First-principles data

| compound | space group | case | expt. | functional | remark | result |
|---|---|---|---|---|---|---|
| rhombohedral ordered HgSe<sub>0.8</sub>Te<sub>0.2</sub> | No. 160 | +3% isotropic strain within the (0001) plane | - | r2SCAN | - | V/N 32 Å^3/atom |
| tetragonal ordered Sr<sub>2</sub>Zn<sub>0.5</sub>Cd<sub>0.5</sub>Si<sub>2</sub>OS<sub>6</sub> | No. 81 | +3% strain along [100], no Poisson relaxation | - | PBEsol | - | computed E<sub>g</sub>^dir 3.160 eV |
| monoclinic Br<sub>2</sub>ClCs<sub>2</sub>ISn | No. 6 | - | - | PET-OMat-S (machine-learned potential) | without LO-TO splitting | highest Γ-point phonon frequency 171 cm-1 |
| tetragonal intermetallic Au<sub>5</sub>Ga<sub>3</sub> | No. 123 | using the Au<sub>5</sub>Al<sub>3</sub> cell parameters | - | r2SCAN+SOC | - | average DOS within approximately ±0.2 eV of the Fermi level 0.279 states/eV per atom |
| orthorhombic ordered Sr<sub>0.5</sub>Ca<sub>0.5</sub>PbTe<sub>2</sub> | No. 74 | Imma ordering, 46% unlike pairs | - | HSE06 | - | computed bandgap energy 2.4 eV |
| triclinic C10H12Cl2AgN4O2 | P-1 | - | - | GAM | doubtful: it includes the strain energy of another functional's geometry | formation energy from the elements -0.2 eV atom⁻¹ |
| rhombohedral MgGa<sub>2</sub>Se<sub>4</sub> (magnesium gallium selenide) | No. 160 | - | - | HSE06 | - | V/N 23 Å^3/atom |
| tetragonal intermetallic LaAg<sub>2</sub>AlPb | No. 141 | - | - | PBEsol | - | formation energy from the elements -0.3 eV atom⁻¹ |
| gray As | R-3m | +1% uniaxial strain along [1-100] | - | rVV10 | - | E<sub>strained</sub> − E<sub>unstrained</sub> 0.604 meV per atom; uniaxial stress (+ tensile, − compressive) 0.836 GPa |
| triclinic C<sub>22</sub>H<sub>18</sub>O<sub>2</sub> | No. 2 | at 2 gigapascals | C22H18O2 (P-1) at ambient pressure: volume 9.35 Å³/atom (100 K, diffraction) | SevenNet-l3i5+D3(BJ) (machine-learned potential) | - | V/N 8 Å^3/atom |
| BiGeS<sub>4</sub>Sb | - | ultrathin sheet | - | PBEsol | doubtful | VBM depth below vacuum 6.0 eV |
| CuAl2-type dimolybdenum boride | - | - | - | PBEsol | - | average DOS within approximately ±0.2 eV of the Fermi level 0.690 states/eV per atom |
| rhombohedral ordered Mg<sub>0.5</sub>Zn<sub>0.5</sub>HfPt<sub>2</sub> | No. 166 | +2.4% [0001] uniaxial strain | - | r2SCAN | - | average lateral strain -0.883 % |
| MnAlGe | Pmmn | spins parallel | MnAlGe (P4/nmm): volume 15.15 Å³/atom (diffraction) | LDA | - | V/N 14 Å^3/atom |
| orthorhombic Sb<sub>2</sub>Sc<sub>3</sub>Se | No. 71 | - | - | HSE06 | - | Debye temperature (elastic) 340.3 K |
| tetragonal CsFe<sub>2</sub>As<sub>2</sub> (cesium iron arsenide) | No. 139 | - | - | PBEsol | - | average DOS within approximately ±0.2 eV of the Fermi level 0.821 states/eV per atom; spin polarization around the Fermi energy -65.47 %; Hill shear modulus 30.07 GPa; Hill-averaged Young's modulus 75.66 GPa; single-crystal elastic constant C11 86.17 GPa; single-crystal elastic constant C12 42.14 GPa |
| defect chalcopyrite CdAl2Se4 | I-4 | - | band gap 3.08 eV (13 K, optical energy gap) | LDA | - | computed E<sub>g</sub>^dir 1.856 eV |
| monoclinic InS<sub>3</sub>Sb<sub>3</sub>Te<sub>3</sub> | No. 6 | - | - | r2SCAN | doubtful: it includes the strain energy of another functional's geometry | formation energy from the elements -0.3 eV atom⁻¹ |
| triclinic C<sub>9</sub>H<sub>9</sub>ClN<sub>2</sub>O<sub>2</sub> | No. 2 | +2.4% equibiaxial strain in (001), other strain components zero | - | HSE06+D3(BJ) | doubtful: the cell isn't fully relaxed | electron effective mass m* 3.05 m_0 |
| trigonal InSSbSe<sub>2</sub> | No. 156 | - | - | rev-vdW-DF2 | - | V/N 26 Å^3/atom |
| Ca2LaInCu2Se6 | Pm | - | - | SevenNet-l3i5 (machine-learned potential) | - | Hill shear modulus 16.95 GPa; Hill-averaged Young's modulus 44.97 GPa; polycrystalline Poisson's ratio ν (Hill average) 0.327; longitudinal sound velocity v<sub>l</sub> (polycrystalline) 3.571 km s⁻¹; S-wave velocity of the polycrystalline material 1.812 km s⁻¹; Debye temperature (elastic) 206.6 K |
| tetragonal GeORb | No. 139 | - | - | HSE03 | - | computed bandgap energy 0.0 eV |
| Ti2Fe2RhPdAl2 | P-4m2 | - | - | PBEsol | - | unit cell dimension a 4.200 angstrom; c lattice constant 5.958 angstrom; mass density 7.436 g/cm³; nearest-neighbor distance averaged over all atoms 2.565 angstrom |
| thortveitite-type magnesium pyroarsenate | - | -1% [010] uniaxial strain | - | HSE06 | - | threshold energy for strong absorption (10 per micrometer) 6.552 eV; reflectivity R(λ = 589 nm) 6.726 %; refractive index at 589 nm 1.700; optical extinction coefficient at a wavelength of 589 nm 0.000; refractive index at 193 nm 2.030; optical extinction coefficient at a wavelength of 193 nm 0.126 |